Simulation summary

ScIn2GaO6 [No. 148], R-3 atomic arrangement with 100% mixed pairs | GGA-PBE | mean electron effective mass: 0.25 m_e
rock-salt RbBr [No. 225] | GGA-PBEsol | hole mass (harmonic mean over directions): 1.352 m_e
ZnCl2, isolated sheet | GGA-PBE | mean electron effective mass: 0.44 m_e
Li2NbOsO6 [No. 146], -2.4% biaxial strain in (0001), no Poisson relaxation | r²SCAN | largest spin moment on one atom: 2.074 μB
LaFe2AsN [No. 63], +2% biaxial strain in (100), no Poisson relaxation | MACE-MPA-0 (machine-learned potential) | energy relative to the unstrained cell: 5.375 meV/atom | mean in-plane stress, positive in tension: 2.718 GPa
CuZn2InSe4 [No. 121], external pressure of 1.5 GPa | HSE06 | calculated band gap: 1.38 eV
Ni2PF [No. 166] | LDA (remark: doubtful: it includes the strain energy of another functional's geometry) | formation energy: -0.76 eV/atom
GaAl3As4 [No. 38] | HSE06@PBE | calculated band gap: 1.89 eV; vs experimental value: Ga0.25Al0.75As (alloy, F-43m): band gap 2.0 eV (300 K, indirect, Schottky barrier photoresponse)
W4SeS7 [No. 8], biaxial ε_∥ = -2.4%, (100) plane | PET-OMat-S+D3(BJ) (machine-learned potential) | volume: 17.3 Å³/atom
Cu2NiSn [No. 6], uniaxial strain ε = +0.5% along [100] | GGA-PBE | volume: 14.3 Å³/atom; vs experimental value: unstrained Cu2NiSn (Fm-3m): volume 13.26 Å³/atom (diffraction)
TaNbO5 [P1], P1 order with 33% unlike pairs | MACE-MPA-0 (machine-learned potential) | energy relative to the Pm order: -1.219 meV/atom
In3GaP4 [Pmm2], on the lattice of In3GaAs4 | HSE06 | calculated band gap: 0.98 eV; vs experimental value: In0.75Ga0.25P (P63mc): band gap 1.6 eV (nanostructure, 10 K, photoluminescence assigned to band-to-band emission)
Na4GeO4 [P-1] | PBE+D3(BJ) (remark: doubtful) | hole mass (harmonic mean over directions): 6.155 m_e
Co6ZrSiGe5 [No. 183], biaxial ε_∥ = +3%, (0001) plane | GGA-PBEsol | lattice constant a: 5.113 Å | lattice constant c: 7.557 Å | density: 8.115 g/cm³ | mean distance to the nearest neighbour: 2.408 Å | shortest distance from Ge to its first shell of neighbours: 2.392 Å | longest distance from Ge to its first shell of neighbours: 2.659 Å
WMoN2 [No. 25] | LDA | density of states within about 0.2 eV of the Fermi level: 0.507 states/eV per atom | mean Fermi velocity: 5.624 10⁵ m/s
delta-WN | r²SCAN | formation energy: -0.16 eV/atom; vs experimental value: formation enthalpy -24.5 kJ/mol (δ, WC-type, 298 K)